compound, space group, method, calculated band gap Eg [eV], lab value
TaP, "R3m, no. 160", r2SCAN-L, 0.0, "TaP (I41md): band gap = 0 eV (metallic, no gap)"